{"compound": "tetragonal PbTiO3", "space_group": "P4mm", "system": "interstitial W", "method": "DD-RSH-CAM", "remark": "a lower state may be missing; an unsure finite-size correction; the guest may have taken a host atom's site; this method missed its lab check on levels", "emission width at 300 K (electron capture at charge +6) [eV]": 0.59}
{"compound": "interstitial H near the interface of amorphous Al2O3 on amorphous InGa3Zn2O8", "system": "1.4 Å into the amorphous InGa3Zn2O8 from interface 2, bonded to 1 O at charge +1, bonded to 2 Ga at charge -1", "method": "TASK", "remark": "one site in one model; one charge is only metastable; the same calculation in HSE06 missed its lab check", "transition level above valence band of amorphous InGa3Zn2O8 (+1/0) [eV]": 4.68}
{"compound": "wurtzite ZnO containing 33.3 at.% magnesium relative to total cations", "system": "(0001) film under +1% biaxial strain, one quasirandom Zn32Mg16O48 supercell, lowest of the unconstrained polarization-reversal paths found, 48 f.u. reversed", "method": "LDA", "remark": "not checked against measurements", "switching barrier [meV per formula unit]": 56.4}
{"compound": "adsorbate-free Cu(111) surface", "system": "ordered monolayer of the alkyne C10H18 (R-C≡CH → RCC* + ½ H2, R = octyl), coverage 4.55 molecules nm⁻², 1 per surface cell", "method": "rev-vdW-DF2", "remark": "this kind of calculation missed its lab check; such changes were mostly too negative", "change in work function on coating [eV]": -1.98}
{"compound": "LaF3 (0001) surface", "system": "reaction LaH3* → La vacancy + LaH3(g) at a top La atom (originally bonded to 9 F), 1.33 nm² surface cell", "method": "ωB97M-V//r2SCAN+rVV10", "remark": "not checked against measurements", "desorption energy of the etch product [eV]": 6.88}
{"compound": "cubic boron arsenide", "space_group": "F-43m", "system": "As-site N", "method": "r2SCAN with HSE06 band edges", "highest stable charge [e]": 0.00, "lowest stable charge [e]": -1}
{"compound": "amorphous In2O3", "system": "In atom (bonded to 6 O; 2.53 Å from the defect) at an O vacancy holding two H (charge +2; as one H on metal and a hydroxyl; the missing O was bonded to 4 In; nearest metals In at 2.0 Å, In at 2.1 Å, In at 2.7 Å, In at 2.8 Å and In at 3.8 Å)", "method": "HSE06 on r2SCAN geometries", "remark": "such values missed their lab check, which had only other elements; a learned potential made the glass", "quadrupole coupling C_Q of ¹¹⁵In [MHz]": 223}
{"compound": "non-crystalline In-Zn oxide of metal composition In:Zn = 1:2", "system": "In atom (bonded to 5 O; 2.27 Å from the defect) at an O vacancy (charge +2; the missing O was bonded to 1 In and 3 Zn; nearest metals In at 2.3 Å, Zn at 2.4 Å, Zn at 2.5 Å, Zn at 2.7 Å and Zn at 3.3 Å)", "method": "HSE06 on r2SCAN geometries", "remark": "such values missed their lab check, which had only other elements; a learned potential made the glass", "quadrupole coupling C_Q of ¹¹⁵In [MHz]": 231}
{"compound": "the gas-phase dissociation ScCl3(AsH3) → ScCl2(AsH3) + Cl", "method": "ωB97M-V//ωB97X-D3(BJ)", "remark": "not checked against measurements; unsure, as CCSD(T) disagrees", "bond dissociation energy at 0 K [eV]": 5.16}
{"compound": "hydroxylated (101) face of α-cristobalite (SiO2) bearing 4.9 Q³ silanols per nm²", "system": "etch step (*O)3SiBr + H2O(g) → (*O)3Si(OH) + HBr(g) (H2O replacing Br), 1.63 nm² surface cell", "method": "r2SCAN+rVV10", "remark": "this method missed its lab check on barriers; a higher saddle may lie on the way", "activation barrier (from the adsorbed state) [eV]": 0.96, "transition-state energy (relative to the separated reactants) [eV]": 0.32, "reverse barrier (from the adsorbed products) [eV]": 1.00}
{"compound": "HfO2:La,F (antipolar Pbca, La = 6.25% of cations, F = 3.12% of anions)", "system": "relaxed lattice parameters and positions (zero stress), one Hf30La2O62F2 SQS, no configurational averaging", "method": "LDA", "remark": "not checked against measurements", "calculated band gap (counting any defect levels) [eV]": 4.1}
{"compound": "nitrided SiO2 layer on (110)-oriented Si", "system": "Si atom (bonded to 1 H at 1.47 Å and 3 O at 1.61 to 1.62 Å; 6.1 Å into the amorphous SiO2 from the interface) in a stack", "method": "r2SCAN ΔSCF on HSE06 geometries", "remark": "atoms' shifts narrowly missed their lab check; one small model of the interface; the frozen core made Si's shifts 12% too large in test molecules; includes this model's interface dipole", "core-level Si 2p binding-energy shift (relative to the mean line inside the Si) [eV]": 3.31}
{"compound": "the gas-phase reaction [NiBr2]2 → 2 NiBr2", "method": "a collision-limit estimate on ωB97M(2)//PBE0-D3(BJ)", "remark": "not checked against measurements; a ground state's spin is unsure", "log10 of an upper bound on the high-pressure rate constant in s⁻¹ (200 °C)": 2.7, "log10 of an upper bound on the high-pressure rate constant in s⁻¹ (300 °C)": 5.2, "log10 of an upper bound on the high-pressure rate constant in s⁻¹ (400 °C)": 7.0}
{"compound": "the reaction SiH3CH3* → SiH2CH3* + H* on Si-terminated ZrSi2(021) (axes c < a < b)", "method": "rev-vdW-DF2", "remark": "DFT didn't follow the whole path", "Si-H distance in the transition state (breaking bond) [Å]": 1.53, "magnitude of the transition state's imaginary frequency (rigid slab) [cm-1]": 66, "net Bader charge on the adsorbate in the transition state [e]": -0.09, "zero-point correction to the forward barrier [eV]": -0.02}
{"compound": "SiClN(C(CH3)(NCH3))(CH3) adsorbed on Ni/Si-terminated NiSi(010) (axes b < a < c)", "method": "RPBE//rev-vdW-DF2", "remark": "the same calculation in rev-vdW-DF2 missed its lab check; some starts fell apart, so it may be short-lived", "formation energy (against CH4(g), NH3(g), SiH4(g), HCl(g) and H2(g)) [eV]": 3.76}
{"compound": "clean (100) surface of silicon with p(2×2) ordering of buckled dimers", "system": "surface Si atom (bonded to 3 Si, and to Cl of the adsorbate; 0.3 Å below the adsorbate-free surface's top heavy atom; one of 4 alike) beside reacted SnCl4 (split into Cl2Sn (on Si) and 2 × Cl (on Si)), coverage 0.85 × 10¹⁴ cm⁻²", "method": "PBEsol ΔSCF on r2SCAN+rVV10 geometries", "remark": "its lab check passed, but had no case like this; other products may be lower", "core-level Si 2p3/2 binding energy (from the vacuum level of the adsorbate-free surface, calibrated to one measured line) [eV]": 105.13, "core-level Si 2p3/2 binding-energy shift (relative to the substrate's own line) [eV]": 0.79}
{"compound": "amorphous InGaZnO4 (cooled at 3 K/ps)", "system": "O atom (bonded to 1 In, 1 Ga and 1 Zn; 3.03 Å from the defect) at interstitial H (charge -1; as H on metal; nearest metals Ga at 1.6 Å, Zn at 2.0 Å, Ga at 2.7 Å, Ga at 2.8 Å and Zn at 3.0 Å)", "method": "r²SCAN", "remark": "not checked against measurements; a learned potential made the glass; usually not the lowest form at this charge; without the cell's charged background, about 0.2 eV higher per unit of positive charge; with the core hole its sign may differ", "initial-state O 1s binding-energy shift (relative to its element's mean in the defect-free film) [eV]": -0.28, "initial-state O 1s binding-energy shift (relative to the same atom without the defect) [eV]": 0.08}
{"compound": "gas-phase reaction TaCl5(PH3) → TaCl5 + PH3", "method": "PBE0-D3(BJ)", "remark": "not checked against measurements", "bond dissociation enthalpy at 298 K [kJ/mol]": 66.8, "reaction entropy at 298 K and 1 bar [J/(mol K)]": 146}
{"compound": "gas-phase dissociation SnCl2(py) → SnCl(py) + Cl", "system": "py: pyridine", "method": "ωB97M-V//ωB97X-D3(BJ)", "remark": "not checked against measurements", "bond dissociation energy at 0 K [eV]": 4.13}
{"compound": "gaseous RuF2(CO)", "system": "name: carbonyldifluororuthenium", "method": "B2GP-PLYP-D3(BJ)//ωB97X-D3(BJ)", "remark": "not checked against measurements", "vertical ionization energy [eV]": 9.90, "adiabatic ionization energy [eV]": 9.37, "vertical electron affinity [eV]": 2.75, "adiabatic electron affinity [eV]": 3.01, "anion vertical detachment energy [eV]": 3.18}
{"compound": "Ru(0001) (clean surface)", "system": "reaction Ru(tmm)(CO)3 → C7H5O3Ru* + H* (by C-H scission; Ru(tmm)(CO)3 = tricarbonyl(trimethylenemethane)ruthenium) at a full inhibitor layer of pentanenitrile (bound by BuCN → C5H8N* + ½ H2; 2.5 per nm²), 1.57 nm² supercell", "method": "r2SCAN+rVV10", "remark": "not checked against measurements", "transition-state energy (relative to the separated reactants) [eV]": 0.36, "activation barrier (from the adsorbed state) [eV]": 1.09, "shift of the transition-state energy by the inhibitor (inhibited less uninhibited surface, each at its best site) [eV]": 3.99, "reaction energy (from the separated reactants to the adsorbed products) [eV]": -0.09}
{"compound": "fourth intermediate in the aqueous cleavage of the Si-N bond of Si(NH2)3-NHSi(CH3)3 (a cluster model of SiCN) by HF with H3O⁺", "system": "3 further explicit waters, etchant at 1 mol/L, its parts already together, associative path; at this point: adduct", "method": "ωB97M-V/SMD//B3LYP-D4", "Si-N Wiberg bond order (bond to the leaving group)": 0.49, "intrinsic atomic orbital charge on the central Si [e]": 1.78, "intrinsic atomic orbital charge on the leaving N [e]": -0.92}
{"compound": "amorphous Al2O3 with 7.2 OH per nm²", "system": "reaction Mo(CO)6 → Mo(CO)5* + CO at a full inhibitor layer of aniline (bound by aniline + OH* → C6H6N* + H2O; 4.5 per nm²), less one molecule per cell,, 1.11 nm² cell, gas at 10 Pa", "method": "transition-state theory on ωB97M-V//r2SCAN+rVV10", "remark": "not checked against measurements; no saddle was found; one patch of a glass that a learned potential made; the products lie above the transition state; the slab has a lower form; with estimated vibrations", "log10 of the net rate per site in s⁻¹, ignoring competing reactions (150 °C)": -21.2, "log10 of the net rate per site in s⁻¹, ignoring competing reactions (250 °C)": -17.2, "log10 of the net rate per site in s⁻¹, ignoring competing reactions (350 °C)": -14.4}
{"compound": "amorphous InGaZnO_x (In/Ga/Zn molar ratio 10/1/1)", "system": "O atom (bonded to 4 In; 2.87 Å from the defect) at interstitial H (charge +1; as a hydroxyl; nearest metals Zn at 2.2 Å, In at 2.6 Å, In at 2.7 Å, In at 2.8 Å and In at 2.9 Å)", "method": "HSE06 on r2SCAN geometries", "remark": "such values missed their lab check; a learned potential made the glass", "quadrupole coupling C_Q of ¹⁷O [MHz]": 3.67}
{"compound": "a single Nb adatom on graphene", "method": "transition-state theory on r2SCAN+rVV10", "remark": "this method missed its lab check on barriers; functionals disagree on its spin; the prefactor is assumed, and may be tenfold off", "rate per path of hopping in the easiest direction (25 °C) [s⁻¹]": 1.2e+09, "rate per path of hopping in the easiest direction (100 °C) [s⁻¹]": 8.6e+09, "rate per path of hopping in the easiest direction (250 °C) [s⁻¹]": 8.5e+10, "rate per path of hopping in the easiest direction (400 °C) [s⁻¹]": 3.2e+11}
{"compound": "tetragonal SrTiO3", "space_group": "I4/mcm", "system": "Cu on Ti's site, charge -1, spin 1, about C1 symmetry, nucleus: Sr with 12 O at 2.67 to 2.87 Å, 3.34 Å from the atom with the most spin, mean of 6 alike", "method": "DD-PBE0 on HSE06 geometries", "remark": "some of the distortion may be the host's own; the isotropic part lacks core polarization", "isotropic ⁸⁷Sr hyperfine coupling a [MHz]": 0.47, "axial ⁸⁷Sr hyperfine coupling b (A∥ = a + 2b) [MHz]": -0.04}
{"compound": "2L WSe2 (3R, AbA/BcB)", "system": "-4% in-plane biaxial strain, sites labeled bottom to top, uppercase for anions and lowercase for cations", "method": "HSE06 on r2SCAN+rVV10 geometries", "remark": "not checked against measurements", "valence band maximum relative to the vacuum above (at K) [eV]": -5.354, "share of the valence band maximum on layer 1 from the bottom [%]": 0.00, "share of the valence band maximum on layer 2 from the bottom [%]": 100, "conduction band minimum relative to the vacuum above (at 0.53 of the way from Γ to K) [eV]": -3.562, "share of the conduction band minimum on layer 1 from the bottom [%]": 55, "share of the conduction band minimum on layer 2 from the bottom [%]": 45}
{"compound": "gaseous ruthenium tetroxide (RuO4)", "system": "O atom (bonded to Ru; one of 4 alike), free gas-phase molecule", "method": "HSE06 ΔSCF on r2SCAN+rVV10 geometries", "remark": "its lab check passed, but lacked some of these elements", "core-level O 1s binding energy (from the vacuum level, calibrated to one measured line) [eV]": 539.38, "core-level O 1s binding-energy shift (relative to O bonded to 2 H in gaseous H2O) [eV]": -0.52}
{"compound": "interstitial H near the interface of SiO2 on Si0.75Ge0.25(001) strained to Si", "system": "5.6 Å into the amorphous SiO2 from interface 1, bonded to 1 O at charge +1, bonded to 1 Si at charge -1, Fermi level at the VBM of Si0.75Ge0.25, against H2 molecules", "method": "HSE06", "remark": "one site in one model; not checked against measurements", "formation energy (charge +1) [eV]": 1.12, "formation energy (charge 0) [eV]": 2.48}
{"compound": "ζ-niobium pentoxide", "system": "O-site H, 8f Wyckoff site, 2 Nb neighbours, mean distance 1.94 Å", "method": "DD-RSH-CAM", "remark": "a further charge may be stable; this method missed its lab check", "highest stable charge [e]": 1, "lowest stable charge [e]": 0.00}
{"compound": "hcp lead", "experimental value": "a = 3.48, c = 5.59 Å (diffraction)", "method": "r²SCAN", "remark": "the lattice has imaginary phonons at 295 K in one or more functionals", "lattice constant a [Å]": 3.5046, "lattice constant c [Å]": 5.8273}
{"compound": "aqueous [In(H2PO2)(H2O)5]²⁺", "system": "octahedral, singlet, ligand bound by 1 O; ligand, in any protonation state: hypophosphite", "method": "B3LYP-D4/C-PCM with no outer waters", "highest harmonic wavenumber [cm-1]": 3793}